Formula & Space group & System & Method & Remark & net spin moment [μ_B/atom] & experimental value \\
\hline
Cd2CrO4 & I4/mmm & at 10 GPa & GGA-PBE & - & 0.27 & - \\
double perovskite Ba2CoMoO6 & - & pressurized to 10 GPa & WC & - & 0.30 & - \\
AlCoO3 & Pm-3m & - & GGA-PBEsol & - & 0.16 & - \\
Pb3SnRu2O9 & P4/mmm, No. 123 & +1.5% equibiaxial strain in (001) & GGA-PBEsol & - & 0.25 & - \\
CsBeCrF6 & P2_1/m, No. 11 & - & PBE+U & - & 0.00 & - \\
Fe5Ni & R-3m & -1.6% biaxial strain in the (11-20) plane & GGA-PBE & - & 2.29 & - \\
Cr2AlBi & P2_1, No. 4 & +1% equibiaxial strain in (001) & LDA & - & 0.45 & - \\
Li2Fe3SbO8 & Cc, No. 9 & - & PBE+U & - & 0.00 & - \\
GdAlO3 & P3m1, No. 156 & - & LDA & - & 1.40 & - \\
MnGe2Cr2O6 & Pnnm, No. 58 & - & PBE+U & - & 0.27 & - \\
VFe & Cmmm & on the lattice of MoFe & PBE+rVV10L & - & 0.00 & unstrained VFe (Pm-3m): saturation moment per atom = 0.41 μB (saturation magnetisation) \\
CoZnO2 & P3m1, No. 156 & biaxially strained by +1.5% in the (0001) plane, cell otherwise fixed & GGA-PBE & not the ground state & 0.75 & - \\
Na2MnCoAs2 & P-4m2, No. 115 & - & GGA-PBE & doubtful & 0.25 & - \\
CoPdCu & P3m1, No. 156 & - & GGA-PBE & - & 0.66 & - \\
Ir2FeSn & Fm-3m, No. 225 & - & LDA & - & 0.88 & - \\
Ni3Au4 & Cm, No. 8 & AFM, alternating (010) planes & GGA-PBEsol & - & 0.00 & - \\
FeNiB & Ima2 & -2.4% uniaxial strain along [010] & LDA & - & 0.74 & - \\
L10 CoPt & P4/mmm, No. 123 & ferromagnetic & GGA-PBEsol & - & 1.11 & CoPt (P4/mmm): net moment = 1.2 μB/atom \\
CoCu & Cmmm & at 10 GPa & GGA-PBEsol & - & 0.81 & - \\
L11 NiCu & R-3m & - & GGA-PBEsol & - & 0.04 & - \\
NiFe & P-6m2, No. 187 & - & revPBE & - & 1.58 & Fe0.5Ni0.5 (alloy, Fm-3m): saturation moment per atom = 1.65 μB (magnetisation) \\
La3MnSnO8 & Cmcm & - & PBE+U & - & 0.15 & - \\
Co3Ni2Ag & P-3m1, No. 164 & - & GGA-PBE & - & 1.07 & - \\
RhCu & Pmma, No. 51 & +2.4% strain along the [010] axis, no transverse cell relaxation & GGA-PBE & - & 0.40 & - \\
Ru2PtCoAl & I4mm & - & r²SCAN & - & 0.71 & - \\
Co3In6Al4 & P6_3/mmc, No. 194 & - & GGA-PBE & - & 0.00 & - \\
ordered VSnS3.5Se0.5 & P3m1, No. 156 & - & r2SCAN+D3(BJ)-ATM & - & 0.18 & - \\
BaCoPtSn2 & P4/nmm, No. 129 & - & GGA-PBE & - & 0.14 & - \\
MnPdPt2 & P4mm & on the lattice of MnPdCo2 & GGA-PBE & - & 0.88 & - \\
Sr2ZrRuO6 & I4/m & +3.6% uniaxial strain along [100] & WC & - & 0.20 & - \\
VSiC2 & Pm, No. 6 & - & GGA-PBE & - & 0.06 & - \\
TiV3O8 & Immm, No. 71 & - & GGA-PBE & - & 0.25 & - \\